We ran PET-OMAD-S (machine-learned potential) on LaOs2Hg2C [P4/mmm] and found that its VRH shear modulus G is 79.82 GPa, its polycrystalline Young's modulus (Hill) is 207.6 GPa, its elastic stiffness coefficient c11 is 343.1 GPa, its elastic stiffness coefficient c12 is 122.8 GPa, its elastic stiffness coefficient c13 is 106.2 GPa and its elastic stiffness coefficient c33 is 233.7 GPa. When C6H6N4O2 [P-1] is calculated with r2SCAN+D3(BJ)-ATM, the calculated bandgap energy is 2.70 eV. When SiO2 [I41/amd] (initial structure: anatase) is calculated with optB86b-vdW (remark: doubtful: it includes the strain energy of another functional's geometry), the total-energy difference E − E_I41/amd is 75.48 meV/atom. We ran rVV10 on Mn5In2Al [I4/mmm] (remark: without LO-TO splitting) and found that its top zone-centre optical mode is 350 cm^-1. We ran r²SCAN on Mg8SeTe7 [Pmm2] and found that its harmonic mean of the directional hole effective masses is 0.480 m₀. We ran r2SCAN+rVV10 on InSnCrH6 [P-6m2] and found that its density of states within about 0.2 eV of the Fermi energy is 0.057 states/eV per atom, its spin polarisation near the Fermi level is -59.78 % and its maximum local spin moment is 0.805 μB. We ran HSE on wurtzite GaP [P63mc] ([1-100], [0001] shear strain component = +1.5%) and found that its calculated lowest direct band-gap energy E_dir is 2.164 eV, its harmonic mean of the directional hole effective masses is 0.283 m₀, its energy difference ΔE with respect to the unstrained lattice is 0.666 meV/atom and its shear stress is 0.704 GPa. In experiments on GaP (wurtzite, P63mc), the band gap is 2.13 eV (nanostructure, 4 K). In experiments on unstrained GaP (F-43m), the hole mass is 0.5 m_e (mean value). When Au4Cu3Li [I4/mmm] is calculated with GGA-PBEsol (remark: without LO-TO splitting), the top zone-centre optical mode is 407 cm^-1. We ran PET-OMAD-S (machine-learned potential) on NbGeW2Si2 [Amm2] (remark: without LO-TO splitting) and found that its top zone-centre optical mode is 408 cm^-1. We ran HSE on MnRh5Cu2 [I4/mmm] ((100) in-plane biaxial strain of -0.8%) and found that its total magnetic moment per atom is 0.40 Bohr magnetons per atom. We ran PET-OMat-S (machine-learned potential) on Nb3CoNi2Si3 [P3m1] ((0001) in-plane biaxial strain of +1%) and found that its average volume per atom is 15.4 Å³/atom. When FeB-type MnB [Pnma] (+1.5% biaxial strain in the (010) plane, other dimensions held) is calculated with GGA-PBEsol, the density of states within about 0.2 eV of the Fermi energy is 0.562 states/eV per atom, the spin polarisation near the Fermi level is 34.42 %, the maximum local spin moment is 1.869 μB, the energy difference ΔE with respect to the unstrained lattice is 5.953 meV/atom and the average in-plane normal stress (+ tensile, − compressive) is 8.954 GPa. When Pb3STe2 [P-3m1] is calculated with PET-OMat-S (machine-learned potential), the average volume per atom is 32.4 Å³/atom. When AlAsSiS [P3m1] ((0001) in-plane biaxial strain of -1%) is calculated with HSE06+D3, the photon energy at which the absorption coefficient reaches 10 μm⁻¹ is 3.296 eV, the R(589 nm) is 22.69 %, the refractive index at 589 nm is 2.819, the optical constant k at λ = 589 nm is 0.000, the refractive index at 193 nm is 2.271 and the optical constant k at λ = 193 nm is 2.051. We ran MACE-MPA-0 (machine-learned potential) on ilmenite-type NiTiO3 (ε_[0001] = +2%, uniaxial) and found that its energy difference ΔE with respect to the unstrained lattice is 2.835 meV/atom and its uniaxial normal stress (compression negative) is 4.418 GPa. We ran evGW0@r2SCAN on TiNBr [R-3m] ((0001) in-plane biaxial strain of +1.5%) and found that its calculated lowest direct band-gap energy E_dir is 2.644 eV.